Simulation summary

Compound; Symmetry; System; Method; Remark; Result; lab value
Sb2Se2Te; -; sheet, +2.25% biaxial strain in its plane; DFT (PBEsol); -; "average nearest-neighbor distance 2.912 Å; thickness d from the bottommost to the topmost atom 6.767 Å; d_min(Sb–first shell) 2.814 Å; longest center-to-vertex distance in the Sb coordination polyhedron 3.001 Å"; -
LiAgO; I4/mmm; started as I4/mmm; DFT (LDA); doubtful: it includes the strain energy of another functional's geometry; energy difference ΔE with respect to the R3m phase -200.1 meV atom⁻¹; -
tetragonal O6 Sr2 Ti1 Zr1; P4/mmm; -; DFT (r2SCAN); -; "cell length a 4.052 Å; c-axis length 8.036 Å; density 5.164 g/cm3; average nearest-neighbor distance 2.143 Å"; -
monoclinic Co2 Ge1 Pd2 Si3; Pm; -; PET-OMat-S (machine-learned potential); -; formation energy from the elements -0.5 eV atom⁻¹; -
Sr2ScNbO6; I4/m; +3% uniaxial strain along [100], other dimensions held; LAK; doubtful: the result may have an error that comes from the set-up or the analysis; electron effective mass 0.83 m_e; -
hexagonal Ba1 Mn2 O6 Sr1; P6̄m2; moments aligned ferromagnetically; DFT (r2SCAN); -; "cell length a 5.588 Å; c-axis length 4.860 Å; density 5.442 g/cm3; average nearest-neighbor distance 2.081 Å"; -
tetragonal Cr1 N2 Ti1; P4/mmm; -; MACE-MPA-0 (machine-learned potential); without LO-TO splitting; highest optical phonon frequency at Γ 415 1/cm; -
hexagonal Au2 In1; P6₃/mmc; -; MS2; -; DOS within ~0.2 eV of EF 0.239 states/eV per atom; -
tetragonal K1 Ni2 Se2; I4/mmm; -; AM05; -; DOS within ~0.2 eV of EF 1.110 states/eV per atom; -
SrSnO3; Pm-3m; at 20 GPa; DFT (r2SCAN); -; V/N 12 Å^3/atom; SrSnO3 (Pnma) at ambient pressure: volume 13.13 Å³/atom (diffraction)
LiZnN; F-43m; +0.8% biaxial strain in the (110) plane; DFT (PBEsol); without LO-TO splitting; highest optical phonon frequency at Γ 483 1/cm; -
CdAuAlO4; R3m; -; MACE-MPA-0 (machine-learned potential); -; formation energy from the elements -1.3 eV atom⁻¹; -